[PBE+D3] hexagonal close-packed Li: D(E) averaged from about 0.2 eV below to about 0.2 eV above EF = 0.478 states/eV per atom, avg. Fermi velocity vF = 7.605 10⁵ m/s
[MACE-MPA-0 (machine-learned potential)] intermetallic CuAl3 [P4/mmm]: VRH shear modulus G = 26.80 GPa, aggregate Young's modulus Y (VRH) = 73.76 GPa, relative energy E_rel (reference: Cmmm structure) = -54.72 meV per atom, νH = 0.376, vL (polycrystal) = 5.824 km s⁻¹, polycrystalline transverse sound velocity = 2.594 km s⁻¹
[RPBE] HfSnS4 (hafnium tin sulfide), two-dimensional (2D) nanosheet: electron affinity χ = 6.44 eV
[DFT-PBE] MgZnO2 [Pmn21]: bulk elastic modulus = 121 GPa
[TPSS] ScGaAl2O6 [R3]: average electron effective mass = 0.42 m_e
[DFT (r2SCAN)] Ga3SbS4 [I4/mmm], -4.5% biaxial strain in the (001) plane, other dimensions held: E(ε) − E(0) = 48.50 meV per atom, ⟨σ∥⟩ (tension positive) = -9.716 GPa
[MACE-MPA-0 (machine-learned potential)] MgTiO3 [R3m]: lowest zone-center optical phonon frequency (negative if imaginary) = -80.07 cm⁻¹
[DFT-PBE] LaCrGe3 (lanthanum chromium germanide) [P63/mmc], magnetic ordering: ferromagnetic: lattice parameter a = 6.210 Å, c = 5.766 Å, volumetric mass density = 7.050 g/cm³, mean nearest-neighbor separation = 2.635 Å; vs lab value: LaCrGe3 (P63/mmc): a = 6.198, c = 5.765 Å (polycrystal, 295 K, powder X-ray diffraction)
[DFT (LDA)] Pd2HgMgO4 [C2/m]: Mg-site bond length averaged over the 6 nearest neighbours = 2.034 Å
[DFT-PBE] ordered CaZr0.5Hf0.5O3 [P4/mmm] (remark: doubtful): harmonic mean of the directional hole effective masses = 1.296 m_e
[LAK] GePbCSn [P3m1]: D(E) averaged from about 0.2 eV below to about 0.2 eV above EF = 0.328 states/eV per atom
[DFT (LDA)] MoSiC2 [P3m1], +3% strain applied along the [0001] axis: volume per atom = 11.4 A^3/atom
[PET-MAD-S 1.6 (machine-learned potential)] cubic Ag2O, +1.5% strain applied along the [110] axis (remark: without LO-TO splitting): ω_max(Γ) = 548 cm⁻¹; vs lab value: unstrained Ag2O (Pn-3m): highest zone-centre phonon 540 cm⁻¹ (powder, 300 K, far-infrared absorption)
[SevenNet-l3i5 (machine-learned potential)] ZrS2 (zirconium sulfide), two-dimensional (2D) nanosheet, biaxial strain ε∥ = +0.75% (remark: without LO-TO splitting): ω_max(Γ) = 349 cm⁻¹
[DFT-PBE] CdSe [Fm-3m]: bulk elastic modulus = 61 GPa; vs lab value: bulk modulus 74 GPa (6-coordinate, high-pressure phase)
[DFT-PBEsol] TiO2 (titanium oxide) [P3221] (remark: without LO-TO splitting): ω_max(Γ) = 975 cm⁻¹; vs lab value: TiO2 (rutile, P42/mnm): highest zone-centre phonon 826 cm⁻¹ (Raman-active B2g mode)